{"formula": "cadmium selenide (CdSe)", "sg": "Fm3̄m", "experiment": "CdSe (P63mc): shear modulus 15.3 GPa, Young's modulus 42.17 GPa (polycrystal, 295 K, from pulse-echo speeds of sound)", "xc": "PBE", "mean Fermi velocity ⟨vF⟩ [10⁵ m/s]": 4.151, "GH [GPa]": 27.22, "E_Hill [GPa]": 70.99, "C11 [GPa]": 102.8, "C12 [GPa]": 39.24, "C44 [GPa]": 24.55}
{"formula": "hexagonal lanthanum oxide", "experiment": "La2O3 (Ia-3): volume 18.62 Å³/atom (diffraction)", "xc": "WC", "volume per atom [Å^3/atom]": 16.0}
{"formula": "Fe2Pt2Co3", "sg": "I4/mmm", "case": "-1.5% biaxial strain in the (100) plane", "xc": "PBE", "volume per atom [Å^3/atom]": 12.5}
{"formula": "ordered SnS₁.₂₅Se₀.₇₅", "case": "sheet, +1% in-plane uniaxial strain perpendicular to the shortest lattice vector", "xc": "LDA", "remark": "doubtful", "VBM depth below vacuum [eV]": 6.29}
{"formula": "cubic aluminum arsenide", "case": "ε_biax = -0.5% in the (001) plane", "xc": "PBE", "mh* (harmonic average over directions) [m_e]": 0.229, "strain energy [meV per atom]": 0.415, "average of the two in-plane principal stresses (tension taken as positive) [GPa]": -0.542}
{"formula": "Pt2Si", "sg": "I4/mmm", "case": "+2.4% biaxial strain in the (110) plane", "xc": "PBEsol", "lowest optical-branch frequency at the BZ center (negative for an imaginary mode) [cm-1]": 117.5}
{"formula": "ordered GaAs₀.₇₅P₀.₂₅", "sg": "Cm", "case": "ε_biax = -2% in the (001) plane", "xc": "PET-MAD-S 1.6 (machine-learned potential)", "volume per atom [Å^3/atom]": 21.6}
{"formula": "InGa₂As₂Sb", "sg": "Imm2", "xc": "PET-OMat-S (machine-learned potential)", "lowest optical-branch frequency at the BZ center (negative for an imaginary mode) [cm-1]": 49.16}